First-principles data

Task: estimate the r²SCAN+rVV10 result for the (1 0 0) surface of indium aluminum antimonide In2AlSb3 [I-4m2, no. 119].
Answer: specific surface energy 0.61 J m⁻²

Task: estimate the HSE06 result for the nickel vanadium oxide NiVO4 [C2/m, no. 12].
Answer: computed band gap 0.98 eV

Task: estimate the r²SCAN result for the (2 0 -1) surface of zinc tin oxide ZnSnO2 [C2/m, no. 12].
Answer: specific surface energy 0.12 J m⁻²

Q: What does r²SCAN give for B6Co21Ge2 [Fm-3m, no. 225]?
A: The largest site-resolved magnetic moment is 2.09 μ_B, the magnetisation μ_0M is 1.03 T, the unsigned degree of spin polarisation at E_F is 47 % and the energy advantage of parallel spin alignment over the best alternative arrangement is 26 meV per magnetic atom.
As measured, it has a saturation moment per atom of 0.406 μB (tau (Cr23C6 type), per Co atom, extrapolated to 0 K and infinite field).

Q: What does r²SCAN give for the sodium zirconium fluoride Na3ZrF7 [Cm, no. 8] (no spin)?
A: The computed E_g (direct) is 7.09 eV.

Q: What does r²SCAN give for the sodium lanthanum osmium oxide NaLa2OsO6 [P2_1/c, no. 14]?
A: The largest site-resolved magnetic moment is 1.37 μ_B, the magnetisation μ_0M is 0.00 T and the energy advantage of parallel spin alignment over the best alternative arrangement is -11 meV per magnetic atom.

Q: What does r²SCAN give for nickel disilicide [Fm-3m, no. 225]?
A: The V/N is 13.0 Å3/atom.
Experimentally, it has a volume of 13.17 Å³/atom (diffraction).

Task: estimate the r²SCAN+U result for the zinc nickel manganese oxide Zn3Ni2Mn4O12 [C2/c, no. 15].
Answer: computed band gap 0.37 eV